AgAl3As2Se2 (P-4m2)
functional: DFT-HSE06
ΔHf: -0.7 eV/atom

FeIr2Al4 (P4/mmm)
functional: WC
remark: doubtful: it includes the strain energy of another functional's geometry
total energy with respect to the I4/mmm-ordered phase: -16.91 meV atom⁻¹

BaPd2Zn intermetallic (Pmmn, orthorhombic)
functional: DFT-PBEsol
remark: doubtful
density of states N(E) averaged over approximately EF ± 0.2 eV: 0.401 states/eV per atom

iridium antimonide (IrSb) (F-43m, cubic)
functional: PET-MAD-S 1.6 (machine-learned potential)
volume per atom: 26 Å3/atom

In2GaAl2As5 (I-4m2)
functional: PET-OMAD-S (machine-learned potential)
lowest q = 0 optical phonon frequency ν_opt (minus sign if imaginary): 43.62 cm-1

Zr2TiV6Mn3 (Immm), -1% uniaxial strain along [001]
functional: DFT-PBEsol
density of states N(E) averaged over approximately EF ± 0.4 eV: 1.037 states/eV per atom
ΔE vs. the undeformed cell: 0.953 meV atom⁻¹
uniaxial stress (+ tensile, − compressive): -2.353 GPa

Lu2OS2 (P21/c), at 10 GPa
functional: DFT-r2SCAN
a-axis length: 7.856 Å
b lattice parameter: 6.621 Å
lattice parameter c: 6.570 Å
crystallographic density Dx: 8.505 g/cm³
mean distance to the closest neighbouring atom: 2.350 Å
shortest Lu–X distance (X in the first shell): 2.152 Å

lead vanadium sulfide (PbVS3) (Cmc21, orthorhombic), AFM, alternating (001) planes
functional: DFT-HSE06
largest on-site spin moment: 1.037 μB

zirconium tin platinum selenide (ZrSn2PtSe8) (P2/m, monoclinic), at 1 gigapascals
functional: HSE06+D3
a-axis length: 6.091 Å
b lattice parameter: 7.419 Å
lattice parameter c: 6.543 Å
crystallographic density Dx: 6.489 g/cm³
mean distance to the closest neighbouring atom: 2.581 Å
shortest Se–X distance (X in the first shell): 2.487 Å

ordered MgS0.25Se0.75 (Amm2, orthorhombic), under biaxial strain of +3.6% in the (001) plane, other dimensions fixed
functional: mTASK
theoretical band gap Eg: 5.4 eV

C4H9NO4Se (Pc, monoclinic), at 4 gigapascals
functional: r²SCAN+D3(BJ)
electron band mass: 1.91 m₀

C10H8Br2Cl2N2Pd (P-1, triclinic), at 1 gigapascals
functional: r²SCAN+D3(BJ)-ATM
volume per atom: 13 Å3/atom
experimental value: C10H8Br2Cl2N2Pd (P-1) at ambient pressure: volume = 14.00 Å³/atom (150 K, diffraction)